DFT results

Formula, Space group, Case, Theory, Volume [Å³/atom], lab value
ordered CuSe0.5Te0.5, P-6m2, -0.8% uniaxial strain parallel to [0001], PET-OMAD-S (machine-learned potential), 18.1, -
GaAl2B2N5, Cm, -1% uniaxial strain along [001], DFT-PBEsol, 8.6, -
Mg3P4Sb2, P-43m, (001)-plane biaxial strain: +1.2%, MACE-MPA-0 (machine-learned potential), 25.8, -
ordered Zr0.75Ti0.25O2, P-4m2, -, SevenNet-0+D3(BJ) (machine-learned potential), 11.0, -
Cd2S2SeSn, P3m1, -, PET-OMAD-S (machine-learned potential), 26.2, -
AgCu2Pt, P2/m, (001)-plane biaxial strain: -1%, EAM (force field), 13.5, -
ordered Ge0.5Si0.5O2, P21, +3% uniaxial strain parallel to [100], PET-OMat-S (machine-learned potential), 15.9, -
FeNi2Pd, R3m, -2% uniaxial strain parallel to [0001], DFT-PBEsol, 11.7, -
tetragonal C2Sr, -, +1.5% uniaxial strain parallel to [110], DFT-PBE, 19.4, unstrained C2Sr (I4/mmm): volume = 19.09 Å³/atom (diffraction)
Sb2ScAlO6, C2/m, -, PET-OMat-S (machine-learned potential), 12.9, -
GaInO3, R3c, (11-20)-plane biaxial strain: -3%, DFT-PBE, 11.1, unstrained GaInO3 (P63/mmc): volume = 11.42 Å³/atom (diffraction)
Nb2Ru3Ag, R-3m, -, DFT-PBE, 16.1, -
BP, P-6m2, (0001)-plane biaxial strain: +1%, DFT (LDA), 15.8, unstrained BP (F-43m): volume = 11.68 Å³/atom (diffraction)
AgLaO7Ta2, I-4m2, -3% uniaxial strain parallel to [110], PET-OMat-S (machine-learned potential), 15.0, -
Ga2InN3, Imm2, -, DFT-PBE, 13.1, -
ordered Cd0.25Mg0.75S0.5Se0.5, Cmm2, (001)-plane biaxial strain: +1.5%, PET-OMAD-S (machine-learned potential), 25.0, -